Simulation summary

Compound  Space group  Case  Method  Result  experimental value
LiCaAlN2  P21/c, No. 14  -  HSE06  theoretical bandgap energy 4.02 eV  -
Co9Ge4B2  I-42m, No. 121  -  r²SCAN  volume 10.7 Å3/atom  -
Rb2AsS3  P21/c, No. 14  -  HSE06  theoretical direct band gap 2.93 eV; theoretical E_gap with SO coupling 2.91 eV  -
Heusler Co2FeGe  Fm-3m  -  r²SCAN  largest atomic magnetic moment 3.12 Bohr magnetons; Js 1.51 T; absolute value of the spin polarization at EF 100 %  saturation moment per atom = 1.385 μB (full-Heusler)
B-Ta2O5  -  -  HSE06  theoretical bandgap energy 4.73 eV  Ta2O5 (phase not stated): band gap = 4.0 eV
CaLaNiFeO6  Pc, No. 7  -  r²SCAN  crystal density 5.90 g/cm³; decomposition energy ΔEd (compound minus competing phases) -6 meV atom⁻¹; energy of cohesion 5.63 eV atom⁻¹  -
ReNi  P4/mmm, No. 123  (101) surface  r²SCAN  specific surface energy 2.55 J m⁻²  -
SrAg2Se2  P-3m1, No. 164  -  derived from r²SCAN and from AFQMC on cohesion (with the RPA's size correction)  E_coh/V (AFQMC) 0.141 eV/Å³  -
Cu2V6O15  P-1, No. 2  -  r²SCAN+DMFT at 600 K  magnetic-ion contribution to the states at the poorer edge of the DMFT gap (0 if there is no gap or a wide band sets it) 0.00 %  -
Ca5Sb3  P63/mcm, No. 193  -  PBEsol  volume 29.8 Å3/atom  volume = 31.02 Å³/atom (diffraction)
HfNbO4  I41md, No. 109  -  r²SCAN  G 86 GPa; Young's modulus E 229 GPa  -
CuZn2AlTe4  I-42m, No. 121  -  HSE06  theoretical bandgap energy 2.26 eV  -
Mn3Ge2  R-3m, No. 166  -  r²SCAN  volume 15.1 Å3/atom  -
SrAu3Ge  P4/nmm  -  r²SCAN  volume 22.1 Å3/atom  volume = 21.61 Å³/atom (173 K, diffraction)
Y3ZnIn2  P4/mmm, No. 123  (110) surface  PBEsol  specific surface energy 1.11 J m⁻²  -
Fe2NiB  Pnma, No. 62  (110) surface  r²SCAN  specific surface energy 2.58 J m⁻²  -
Zr3Ni4Sb4  I-42m, No. 121  -  PBEsol  volume 19.7 Å3/atom  -
Ir3Si  I4/mcm, No. 140  temperature: 1600  PET-MAD  thermal expansion anisotropy (α_max − α_min along the cell axes) from 300 K to 1600 K in MD with a universal potential 1.7 10⁻⁶/K  -
PH4Br  P4/nmm  -  r²SCAN+rVV10  volume 12.7 Å3/atom  -
MnSn  P4/nmm, No. 129  (001) surface  r²SCAN  specific surface energy 0.68 J m⁻²  -
BiAlS2  P2/c, No. 13  -  r²SCAN  formation enthalpy -0.88 eV atom⁻¹  -
paramelaconite (Cu4O3)  -  -  r²SCAN+U+rVV10  crystal density 6.10 g/cm³; decomposition energy ΔEd (compound minus competing phases) 8 meV atom⁻¹  density = 6.04 g/cm³ (paramelaconite, tetragonal)
UNi2Ge2  I4/mmm, No. 139  -  r²SCAN  theoretical bandgap energy 0.00 eV  band gap = 0 eV (ThCr2Si2 type, a metal, no gap)
Sc3RuC4  Immm  (112) surface  r²SCAN  vacuum work function 3.49 eV  -
double perovskite LiLa2MoO6  -  (011) surface, another cut  r²SCAN  specific surface energy 0.87 J m⁻²  -
GeTe2  P-3m1  (11-21) surface  r²SCAN+rVV10  vacuum work function 4.89 eV  -
Ti5VC6  C2/m, No. 12  (10-1) surface  r²SCAN  specific surface energy 1.64 J m⁻²  -
Fe8Co2Cu  C2/m, No. 12  (111) surface  r²SCAN  specific surface energy 2.57 J m⁻²  -
ZnAlPS  R3m, No. 160  -  the RPA on formation and cohesion (on r²SCAN's orbitals)  RPA cohesive energy 3.53 eV atom⁻¹; ΔEf^RPA -0.93 eV atom⁻¹  -
Y4NiMn3O12  P-1  -  r²SCANh  formation enthalpy -2.97 eV atom⁻¹  -
Sb3AsTe3  P21/m, No. 11  -  r²SCAN+rVV10  volume 31.4 Å3/atom  -
TeBr  C2/m, No. 12  (40-3) surface  r²SCAN+rVV10  specific surface energy 0.18 J m⁻²  -